Q: What does PBEsol give for La4BiS7 in P-4m2 (at 4 GPa)?
A: The volume is 22.0 Å³/atom.

Q: What does r2SCAN give for MgCd4SeTe4 in R3m, no. 160?
A: The volume is 33.7 Å³/atom.

Q: What does r2SCAN give for beta-Y2NCl3 (+1.2% uniaxial strain along [010])?
A: The volume is 23.0 Å³/atom.
In the lab, unstrained Y2NCl3 (C2/m) shows a volume of 21.86 Å³/atom (diffraction).

Task: estimate the r2SCAN result for D0a NbPt3 (-1% biaxial strain in the (100) plane).
Answer: volume 15.5 Å³/atom
In experiments on unstrained NbPt3 (P21/m), the volume is 15.35 Å³/atom (diffraction).

Q: What does PET-OMat-S (machine-learned potential) give for the Fe-W compound FeW3 in Fm-3m, no. 225?
A: The volume is 14.8 Å³/atom.

Task: estimate the PBEsol result for tantalum niobium titanium carbide (TaNb4TiC3) in Cm, no. 8.
Answer: volume 13.6 Å³/atom

Q: What does HSE12+SOC give for barium silver copper selenide (BaAgCuSe2) in Cmme, no. 67?
A: The volume is 24.7 Å³/atom.

Q: What does r2SCAN give for Pb3SeTe2 in Pmmn, no. 59?
A: The volume is 33.2 Å³/atom.

Q: What does MACE-MPA-0 (machine-learned potential) give for palladium copper germanide (Pd4Cu3Ge) in I4/mmm, no. 139 (+2.4% biaxial strain in the (001) plane)?
A: The volume is 14.1 Å³/atom.

Q: What does r2SCAN give for lead cadmium sulfide (Pb6CdS7) in I4/mmm, no. 139 (-1% biaxial strain in the (001) plane)?
A: The volume is 25.6 Å³/atom.

Q: What does LDA give for SnSi6C3Ge4 in Cm, no. 8 (+1.5% uniaxial strain along [100])?
A: The volume is 15.9 Å³/atom.

Q: What does PBEsol give for CsKLaBiSe4 in P2/m?
A: The volume is 32.7 Å³/atom.

Task: estimate the AM05 result for NaHgPS4 in I-4, no. 82.
Answer: volume 27.1 Å³/atom

Q: What does r²SCAN+rVV10 give for MoSnSSe3 in Cm, no. 8?
A: The volume is 23.9 Å³/atom.

Q: What does PBEsol give for silver copper zirconium selenide (AgCu2ZrSe4) in I-42m, no. 121?
A: The volume is 23.2 Å³/atom.

Q: What does rVV10 give for HfTaW6S12Se4 in Imm2 (at 0.5 GPa)?
A: The volume is 19.6 Å³/atom.

Q: What does r2SCAN give for calcium nickel antimonide (CaNi2Sb2) in I4/mmm, no. 139?
A: The volume is 20.2 Å³/atom.

Q: What does GFN1-xTB (tight binding) give for Nb8Re in I4/mmm?
A: The volume is 18.4 Å³/atom.

Task: estimate the r2SCAN result for Mg2STe in Fdd2.
Answer: volume 27.6 Å³/atom

Q: What does HISS give for cobalt platinum silicide (CoPtSi2) in Pmc2_1, no. 26?
A: The volume is 12.8 Å³/atom.

Q: What does LDA give for CdGeO3 in R-3c, no. 167 (at 5 GPa)?
A: The volume is 10.0 Å³/atom.
In the lab, CdGeO3 (C2/c) at ambient pressure shows a volume of 13.41 Å³/atom (diffraction).

Q: What does MACE-MPA-0 (machine-learned potential) give for palladium bismuth telluride (Pd2BiTe) in P-6m2, no. 187 (-1.2% uniaxial strain along [1-100])?
A: The volume is 22.6 Å³/atom.

Task: estimate the r2SCAN result for the Ba-Pt-Sn compound BaPtSn in P2_13, no. 198.
Answer: volume 30.4 Å³/atom

Q: What does r2SCAN give for the Fe-Co-Al compound FeCo5Al4 in P4/mmm, no. 123 (at 20 GPa)?
A: The volume is 10.4 Å³/atom.

Task: estimate the vdW-DF2 result for the Pt-Co compound PtCo2 in Fd-3m, no. 227 (spins parallel).
Answer: volume 13.7 Å³/atom

Task: estimate the HSE06+D3(BJ) result for C5H5Br2N in Pca2_1, no. 29 (at 4.5 GPa).
Answer: volume 10.7 Å³/atom
In the lab, C5H5Br2N (Pca21) at ambient pressure shows a volume of 13.59 Å³/atom (293 K, diffraction).

Task: estimate the PBEsol result for lanthanum chromium copper phosphide (La2CrCu3P4) in P-4m2, no. 115.
Answer: volume 16.4 Å³/atom

Task: estimate the PBEsol result for cobalt chromium gallium oxide (Co2CrGaO6) in R3, no. 146.
Answer: volume 9.0 Å³/atom

Task: estimate the PBEsol result for RuIrNi2Al4 in Pmm2 (+1.5% biaxial strain in the (001) plane).
Answer: volume 12.8 Å³/atom

Q: What does HSE06 give for Zr2NiAs2 in P63/mmc?
A: The volume is 17.3 Å³/atom.

Task: estimate the PBEsol result for TiRuAl in Amm2 (-3% uniaxial strain along [001]).
Answer: volume 15.0 Å³/atom

Task: estimate the r2SCAN result for HfWTi2Si4 in Pmm2.
Answer: volume 15.4 Å³/atom